At the DFT (PBEsol) level, Heusler ScPd2Al [Fm-3m] shows a mass per unit volume of 7.540 g/cm3, a mean nearest-neighbour (NN) spacing of 2.731 Å, a unit cell dimension a of 6.307 Å and an average of the 8 shortest interatomic distances from the Sc site of 2.731 Å. At the DFT (PBEsol) level, RhRu5 [P-6m2, No. 187] shows a mass per unit volume of 12.60 g/cm3, a mean nearest-neighbour (NN) spacing of 2.619 Å, a unit cell dimension a of 2.693 Å, a c-axis length of 12.76 Å and an average of the 12 shortest interatomic distances from the Rh site of 2.679 Å. According to DFT (PBEsol), NbV3Fe4Sb4 [P-43m] has a mass per unit volume of 8.269 g/cm3, a mean nearest-neighbour (NN) spacing of 2.490 Å, a unit cell dimension a of 5.769 Å, an average distance from Nb to its 4 nearest neighbors of 2.524 Å and an average distance from V to its 4 nearest neighbors of 2.490 Å. According to DFT (PBEsol), YRu2Si2 [I4/mmm, No. 139] has a mass per unit volume of 7.090 g/cm3, a mean nearest-neighbour (NN) spacing of 2.515 Å, a unit cell dimension a of 4.138 Å, a c-axis length of 9.499 Å and an average of the 18 shortest interatomic distances from the Y site of 3.203 Å. In experiments on it, a = 4.158, c = 9.546 Å (ThCr2Si2-type body-centered tetragonal, quoted experimental structure). At the DFT (PBEsol) level, ordered Ti0.5Hf0.5C [P4/mmm, No. 123] shows a mass per unit volume of 9.325 g/cm3, a mean nearest-neighbour (NN) spacing of 2.228 Å, a unit cell dimension a of 3.163 Å, a c-axis length of 4.457 Å and an average of the 6 shortest interatomic distances from the Hf site of 2.234 Å. At the DFT (PBEsol) level, spinel magnesium thioaluminate shows a mass per unit volume of 2.621 g/cm3, a mean nearest-neighbour (NN) spacing of 2.413 Å, a unit cell dimension a of 10.15 Å and an average of the 4 shortest interatomic distances from the S site of 2.419 Å. At the r2SCAN meta-GGA level, NbWRhAl [P4mm] shows a mass per unit volume of 10.88 g/cm3, a mean nearest-neighbour (NN) spacing of 2.689 Å, a unit cell dimension a of 3.192 Å, a c-axis length of 6.090 Å and an average of the 13 shortest interatomic distances from the W site of 2.876 Å. At the r2SCAN meta-GGA level, W2Ge3 [I4/mmm, No. 139] shows a mass per unit volume of 12.85 g/cm3, a mean nearest-neighbour (NN) spacing of 2.680 Å, a unit cell dimension a of 3.253 Å, a c-axis length of 14.30 Å and an average of the 10 shortest interatomic distances from the Ge site of 2.741 Å. According to r2SCAN meta-GGA, W2IrCu [Pmm2, No. 25] has a mass per unit volume of 18.02 g/cm3, a mean nearest-neighbour (NN) spacing of 2.692 Å, a unit cell dimension a of 2.730 Å, a lattice parameter b of 4.386 Å, a c-axis length of 4.797 Å and an average of the 12 shortest interatomic distances from the W site of 2.732 Å. At the DFT (PBEsol) level, sphalerite (zinc sulphide) (+2% uniaxial strain along [110]) shows a mass per unit volume of 4.189 g/cm3, a mean nearest-neighbour (NN) spacing of 2.320 Å, a shortest S–X distance (X in the first shell) of 2.320 Å and a maximum first-shell S–neighbour separation r_max of 2.328 Å. Measurements on unstrained ZnS (cubic, F-43m) find a density of 4.088 g/cm³ (single crystal, 298 K). According to DFT (PBEsol), ferroelectric LiTaO3 [R3c] has a mass per unit volume of 7.442 g/cm3, a mean nearest-neighbour (NN) spacing of 1.945 Å, a unit cell dimension a of 5.144 Å, a c-axis length of 13.78 Å and an average of the 6 shortest interatomic distances from the Ta site of 1.990 Å. When it is measured, the density is 7.454 g/cm³ (R3c) and a = 5.154, c = 13.781 Å (single crystal, 298 K, congruent composition). At the DFT (PBEsol) level, VO [Pm-3m] shows a mass per unit volume of 5.720 g/cm3, a mean nearest-neighbour (NN) spacing of 1.939 Å, a unit cell dimension a of 3.878 Å and an average of the 4 shortest interatomic distances from the V site of 1.939 Å. Experiment gives VO (rock-salt, Fm-3m) a density of 5.758 g/cm³ (287 K). According to DFT (PBEsol), wurtzite boron nitride has a mass per unit volume of 3.501 g/cm3, a mean nearest-neighbour (NN) spacing of 1.560 Å, a unit cell dimension a of 2.542 Å, a c-axis length of 4.205 Å and an average of the 4 shortest interatomic distances from the B site of 1.564 Å. In the lab, it shows a density of 3.48 g/cm³ (wurtzite, 300 K) and a = 2.55, c = 4.213 Å (w-BN, 298 K, X-ray structural analysis). At the DFT (PBEsol) level, ordered Hf0.5Zr0.5NbN2 [P-6m2, No. 187] shows a mass per unit volume of 9.675 g/cm3, a mean nearest-neighbour (NN) spacing of 2.212 Å, a unit cell dimension a of 3.034 Å, a c-axis length of 11.02 Å and an average of the 6 shortest interatomic distances from the Zr site of 2.270 Å. According to DFT (PBEsol), niobium monocarbide (NbC) [P-6m2, No. 187] has a mass per unit volume of 7.677 g/cm3, a mean nearest-neighbour (NN) spacing of 2.258 Å, a unit cell dimension a of 3.027 Å, a c-axis length of 2.860 Å and an average of the 6 shortest interatomic distances from the C site of 2.258 Å. In the lab, NbC (face-centred cubic, Fm-3m) shows a density of 7.8 g/cm³. According to DFT (PBEsol), zinc-blende BeS [F-43m] (-0.5% uniaxial strain along [110]) has a mass per unit volume of 2.418 g/cm3, a mean nearest-neighbour (NN) spacing of 2.090 Å, a shortest Be–X distance (X in the first shell) of 2.090 Å, a maximum first-shell Be–neighbour separation r_max of 2.094 Å and a ⟨ε⊥⟩ of 0.106 %. Experimentally, unstrained BeS (cubic, F-43m) has a density of 2.36 g/cm³ (298 K).